Computed values

At the PET-OMat-S (machine-learned potential) level, Ge$_2$BiIn$_3$S$_8$ in C222 (remark: without LO-TO splitting) shows a maximum zone-center phonon frequency (no LO-TO splitting) of 290 cm⁻¹.

According to CHGNet 0.3.0 (machine-learned potential), HfZrW$_2$P$_4$ in Pmm2 (-0.75% (010) biaxial strain) has a strain energy of 0.946 meV/atom and a direction-averaged in-plane stress σ$_{ip}$ (positive for tension) of -1.230 GPa.

According to LDA, TiCu in Amm2 (-1% [100] uniaxial strain) has an atomic volume of 13.5 Å³/atom. When unstrained TiCu (P4/mmm) is measured, the volume is 14.08 Å³/atom (diffraction).

According to PBEsol, C40 TaSi$_2$ in P6$_4$22 (-2.25% (11$\bar{2}$0) biaxial strain) has an atomic volume of 13.8 Å³/atom. Experimentally, unstrained TaSi2 (P6422) has a volume of 14.47 Å³/atom (diffraction).

According to PBEsol, WPt in P4/nmm has a min. optical phonon freq. at Γ (imag. as negative) of 52.79 cm⁻¹.

At the PBEsol level, InGaPAs in I2$_1$2$_1$2$_1$ (-0.5% [010] uniaxial strain) shows a unit-cell edge length a of 5.758 angstrom, a cell parameter along the b axis of 5.723 angstrom, a cell length c of 11.61 angstrom, a volumetric mass density of 5.044 g/cm^3, an average nearest-neighbour interatomic distance of 2.443 angstrom and a shortest Ga–neighbor distance in the first coordination shell of 2.383 angstrom.

According to WC, ZrTiNi$_2$Si$_4$ in Pm (+4.5% biaxial strain in (010), no Poisson relaxation) has a density of electronic states g(E) within roughly 0.2 eV on either side of the Fermi level of 0.357 states/eV per atom.

According to PBE, BaSrTa$_2$O$_6$ in Amm2 (ε = +2.4% along [100], all other strain components zero) has a uniaxial normal stress (compression negative) of 7.282 GPa.

According to optB88-vdW, TiPd austenite has an atomic volume of 15.9 Å³/atom. When it is measured, the volume is 16.08 Å³/atom (diffraction).

At the PBE level, MgZnO2 in P3m1 (+2% biaxial strain in the (10-10) plane, other dimensions held) (remark: doubtful) shows a m$_h$* (harmonic average over directions) of 0.743 m0.

According to r2SCAN, HfPtSiP in P4/nmm has a density of electronic states g(E) within roughly 0.2 eV on either side of the Fermi level of 0.416 states/eV per atom.

At the PBE level, TiHf$_2$O$_6$ in C222 (+2.4% shear, axes [100] and [010]) shows a strain energy of 0.611 meV/atom and a shear stress of 0.359 GPa.